Computed values

| formula | symmetry | method | cell volume per atom [Å3/atom] | expt. |
|---|---|---|---|---|
| NaH | Fm-3m | r²SCAN | 14 | volume 14.53 Å³/atom (diffraction) |
| monoclinic Ra₄S₃O | C2/m | PBEsol | 31 | - |
| cubic Ba₂GaNbO₆ | Fm-3m | MACE-MPA-0+D3(BJ) (machine-learned potential) | 13 | - |
| tetragonal MgLaZn₂Cd | I-4m2 | LDA | 21 | - |